DFT results

Compound	Symmetry	System	experimental value	Theory	Result
trigonal NbRe$_2$Se$_2$Te$_4$	P3m1, trigonal	-	-	HSE06	theoretical bandgap 0.00 eV
triclinic Mg$_2$Zn$_4$Se$_5$S	P1, triclinic	-	-	r2SCAN	volume per atom 23.3 Å3/atom
CuCdHgGaSe4	I-4	-	-	HSE06	theoretical minimum vertical band gap 0.898 eV
orthorhombic Pd$_5$Zn$_3$	Cmmm, orthorhombic	-	-	MACE-MPA-0 (machine-learned potential)	volume per atom 14.8 Å3/atom
orthorhombic Fe$_2$Mn$_3$Pt$_2$Ni	Pmm2, orthorhombic	+3% equibiaxial strain in (001), other strain components zero	-	PBEsol+DMFT	theoretical bandgap 0.00 eV
cubic AuSnSb	F$\bar{4}$3m, cubic	-	-	optB88-vdW	volume per atom 27.5 Å3/atom
orthorhombic Co$_2$IrNi$_2$Al$_5$	Amm2, orthorhombic	-	-	PET-OMat-S (machine-learned potential)	ΔE$_f$ -0.68 eV/atom
rhombohedral H$_6$VO$_3$F$_3$	R3m, rhombohedral	under 6 GPa pressure	-	r2SCAN	magnetization M 0.15 μB per atom
Ta3Si5Ge	C2	-	-	r2SCAN	volume per atom 14.7 Å3/atom
trigonal Cd$_2$Zn$_4$S$_5$Te	P3, trigonal	-	-	PBEsol	volume per atom 22.2 Å3/atom
DyPdAl2	Cmcm	-	-	r2SCAN	magnetization M 1.30 μB per atom
monoclinic Ta$_2$Te$_3$	C2/m, monoclinic	(001)-plane biaxial strain: +0.5%	-	r2SCAN+D3(BJ)	density of electronic states g(E) within roughly 0.2 eV on either side of the Fermi level 0.322 states/eV per atom; strain energy 0.400 meV/atom; ⟨σ$_∥$⟩ (tension positive) 0.556 GPa
monoclinic C$_5$H$_4$N$_2$Se$_2$	P2$_1$/m, monoclinic	under 1 GPa pressure	-	r2SCAN+D3(BJ)-ATM+SOC	theoretical bandgap 0.00 eV
hexagonal CoCu$_7$	P$\bar{6}$m2, hexagonal	fixed AgCu$_7$ cell	-	r2SCAN	theoretical bandgap 0.00 eV
triclinic C$_{10}$H$_5$Cl$_2$NO$_2$	P$\bar{1}$, triclinic	under 3 GPa pressure	C10H5Cl2NO2 (P-1) at ambient pressure: volume 11.82 Å³/atom (173 K, diffraction)	rVV10	volume per atom 9.8 Å3/atom
tetragonal Ti$_2$CoZn	P4/mmm, tetragonal	-	-	r2SCAN	cell parameter a 3.013 Å; c-axis lattice parameter 6.178 Å; density ρ 6.516 g/cm³; avg. NN distance r$_{NN}$ 2.601 Å
C12H4I4O2S4	P-1	-0.5% biaxial strain in the (100) plane	unstrained C12H4I4O2S4 (P-1): volume 17.76 Å³/atom (300 K, diffraction)	r2SCAN+rVV10	volume per atom 16.5 Å3/atom
SeO2	P212121	at 2 GPa	-	r2SCAN0	theoretical minimum vertical band gap 5.959 eV
HF3	P21/m	-	-	HSE06+D3(BJ)	theoretical minimum vertical band gap 5.748 eV; median ħω of optical transitions 14.86 eV
rhombohedral Ti$_3$NbC$_2$N$_2$	R$\bar{3}$m, rhombohedral	under 3 GPa pressure	-	r2SCAN	density of electronic states g(E) within roughly 0.2 eV on either side of the Fermi level 0.361 states/eV per atom
orthorhombic Ti$_5$Nb	Amm2, orthorhombic	-	-	r2SCAN	longest Nb–neighbour distance in the first coordination sphere 3.659 Å
triclinic Sn$_2$GeTeSe$_3$	P1, triclinic	-	-	PBEsol	volume per atom 26.2 Å3/atom
tetragonal dicobalt boride	I4/mcm, tetragonal	(001)-plane biaxial strain: +2.4%	unstrained Co2B (tetragonal CuAl2-type, I4/mcm): ordered moment 0.8 μB (for Co)	PBEsol	density of electronic states g(E) within roughly 0.2 eV on either side of the Fermi level 1.273 states/eV per atom; spin polarization ratio near the Fermi energy -53.29 %; max. atomic spin moment m$_s$ 0.933 Bohr magnetons; MAE per atom (> 0 for easy axis) -0.074 meV/atom; K$_u$ -1.384 MJ/m³; orbital magnetic moment of the most magnetic element 0.035 Bohr magnetons
Mg3Sn3Se2Te4	C2/m	+3% uniaxial strain along [001]	-	HSE06	longest Te–neighbour distance in the first coordination sphere 3.356 Å